Computed values

B20 CoSi in P213 by B3LYP → net magnetic moment μ 0.00 Bohr magnetons per atom
C15 GdAl₂ by r²SCAN0 (remark: in its own antiferromagnetic order) → net magnetic moment μ 0.00 Bohr magnetons per atom [experimental value: saturation moment per atom = 2.277 μB (pendulum magnetometer)]